- ordered Pd₂Si₀.₂₅Ge₀.₇₅ [P6̄m2]: SevenNet-l3i5 (machine-learned potential) single-crystal elastic constant C11 188.0 GPa, single-crystal elastic constant C12 206.2 GPa, single-crystal elastic constant C13 120.4 GPa, single-crystal elastic constant C33 168.8 GPa, single-crystal elastic constant C44 27.00 GPa
- CsGaS₂-mC16 [C2/c], +2.4% biaxial strain in the (001) plane: PBE lattice parameter a 7.918 Å, length of lattice vector b 12.69 Å, length of lattice vector c 5.998 Å, mass per unit volume 3.227 g/cm^3, ⟨dNN⟩ 2.673 Å, distance from gallium to the closest atom in its first coordination shell 2.325 Å [observed: CsGaS2 (C2/c): a = 7.432, b = 12.22, c = 5.911 Å (powder, X-ray diffraction, on the paper's own axes)]
- ordered Ga₀.₅Al₁.₅O₃ [R32]: PBEsol+D3 (remark: doubtful: it includes the strain energy of another functional's geometry) enthalpy of formation -2.8 eV per atom
- LiMnO2 [P-1], -1.5% biaxial strain in the (001) plane: PBE lattice parameter a 2.756 Å, length of lattice vector b 3.057 Å, length of lattice vector c 5.099 Å, mass per unit volume 4.215 g/cm^3, ⟨dNN⟩ 1.949 Å, distance from lithium to the closest atom in its first coordination shell 2.072 Å [observed: unstrained LiMnO2 (orthorhombic, Pmmn): density 4.2 g/cm³]